- hexagonal-diamond Ge (P63/mmc), (11-20) surface, 10.0 Å film, hydrogen-capped: PBE+rVV10L ionization potential (IP) 4.5 eV
- In2GeSiO7 (Cm), P substituting for O (site 1 of 5), 1 in 21: HSE06@PBE theoretical largest spacing between adjacent energy levels near the Fermi level 1.885 eV, theoretical HOMO-LUMO gap 1.885 eV, total spin magnetic moment of the cell 1 μ_B
- ordered Hf1.5Ti1.5N2 (R32), neutral N self-interstitial, 40-atom cell: LAK DOS near EF (about ±0.4 eV) 0.357 states/eV per atom
- Mo2SiGe, (100) film, about 10 Å thick, with Nb for the outermost Mo: PBE theoretical electronic band gap 0.0 eV
- In3NPAs (Imm2): SevenNet-0 (machine-learned potential) atomic volume 24 Å3/atom
- Cd3SeTe2 (P63mc), neutral Cd vacancy (next to 4 Te), 36-atom cell, from the pure elements: PW91 (remark: doubtful: it includes the strain energy of another functional's geometry) E_f 2.6 eV
- PdF4 (I41md): SevenNet-0 (machine-learned potential) atomic volume 13 Å3/atom; vs experiment: PdF4 (Fdd2): volume 12.57 Å³/atom (diffraction)
- NbW2S6 (Cm), nanosheet, 2 layers: PBE+D3(BJ) E_vac − EF 5.9 eV